DFT results

At the evGW0@r²SCAN level, wurtzite ZnTe (P63mc) shows a calculated energy gap of 2.68 eV. Measurements on ZnTe (P63mc) find a band gap of 2.3 eV (nanostructure, micro-photoluminescence of single nanowires at room temperature).
According to r2SCAN, LaZnPO (R-3m) (-4.5% uniaxial strain along [11-20], other dimensions held) (remark: without LO-TO splitting) has an ω_max(Γ) of 418 cm⁻¹.
At the r2SCAN level, rhombohedral BiLaSr2O6 (R-3) (same cell size and shape as Ca2LaBiO6) shows a calculated Eg^dir of 3.338 eV.
According to SG4, L12 SnPd3 (Pm-3m) (+1.5% equibiaxial strain in (111), other strain components zero) has a softest optical mode frequency at q = 0 (negative if unstable) of 106.2 cm⁻¹.